DFT results

crystal & symmetry & case & functional & remark & result & experimental value \\
\hline
wolframite-type ScTaO4 & P2/c & - & HSE06 & - & mass per unit volume 6.876 g/cc; mean nearest-neighbour distance 1.953 Å; cell parameter a 4.808 Å; lattice parameter b 5.694 Å; cell length c 5.116 Å; ∠(a, c) of the conventional cell 91.48 degrees & - \\
GaAl3P3As & Cm & neutral Cu interstitial, 32-atom cell & N12 & - & calculated largest gap near E$_{F}$ 1.463 eV; calculated gap between the highest occupied and lowest unoccupied levels 0.000 eV & - \\
In6N5As & P31m & neutral As interstitial, 36-atom cell & LDA & - & calculated gap between the highest occupied and lowest unoccupied levels 0.000 eV & - \\
AlP$_{3}$ & R$\bar{3}$m & (11$\bar{2}$0) facet, 10.6 Å thick film & HSE06 & - & calculated band gap E$_{g}$ 0.48 eV & - \\
Ba3Sn2O7 & I4/mmm & In substituting for Sn, 1 in 4 & r²SCAN & - & total spin moment m$_{s}$ of the cell 1 Bohr magnetons; largest atomic spin magnetic moment 0.174 Bohr magnetons & - \\
BaTeSe$_{2}$ & P4mm & substitutional Rb impurity at the Ba site, 1/8 substitution & r²SCAN+SOC & - & DOS within ~0.4 eV of E$_{F}$ 0.248 states/eV per atom & - \\
AlCu$_{2}$BS$_{4}$ & I$\bar{4}$ & substitutional Zn impurity at the Al site, 1/4 substitution & r²SCAN & doubtful: the moment doesn't fit the electron count, so bands are partly filled on this k-mesh & total spin moment m$_{s}$ of the cell 0.784 Bohr magnetons; largest atomic spin magnetic moment 0.065 Bohr magnetons & - \\
Pd$_{12}$ZrSc$_{3}$ & P4/mmm & neutral vacancy on the Pd sublattice (site 4 of 5), pure-element reservoirs, 32-atom supercell & r²SCAN+SOC & doubtful: it includes the strain energy of another functional's geometry & ΔE$_{f}$ 1.73 eV & - \\
YMn2Ge2 & Fmmm & - & PBEsol & - & average volume per atom 16.1 Å3/atom & - \\
HgPb$_{5}$Te$_{6}$ & C2/m & (010) facet, 6.8 Å thick film & HISS & - & electron affinity 4.34 eV & - \\
ZnCd$_{2}$S$_{2}$Te & P3m1 & - & PBEsol & - & c$_{13}$ 38.38 GPa; c$_{33}$ 95.58 GPa; c$_{44}$ 16.08 GPa; ν$_{H}$ 0.346 & - \\
Ta4NiAl & P4/mcc & Sn substituting for Al, 1 in 4 & r²SCAN & - & cell parameter a 6.323 Å; cell length c 4.987 Å; doped-site bond distance d$_{avg}$, averaged over the 10 nearest neighbours 2.778 Å; ΔV$_{atom}$/V$_{atom}$ 1.650 % & - \\
InAl3PAs3 & P3m1 & neutral Al vacancy (site 1 of 3), 32-atom cell, from the pure elements & r²SCAN & - & ΔE$_{f}$ 4.63 eV & - \\
PdLa$_{2}$Ca & Pnma & (100) facet, 11.1 Å thick film & PET-OMAD-S (machine-learned potential) & - & surface energy γ 0.61 J m⁻² & - \\
perovskite ZnGeO$_{3}$ & Pnma & (100) facet, 5.1 Å thick film & vdW-DF-C09 & doubtful: it includes the strain energy of another functional's geometry & surface energy γ 1.54 J m⁻² & - \\
ordered In$_{0.6}$Al$_{0.4}$P & Cm & - & HISS & - & calculated largest gap near E$_{F}$ 2.449 eV; calculated gap between the highest occupied and lowest unoccupied levels 2.449 eV & In0.6Al0.4P (alloy, P63mc): band gap 2.23 eV (nanostructure, 300 K, photoluminescence) \\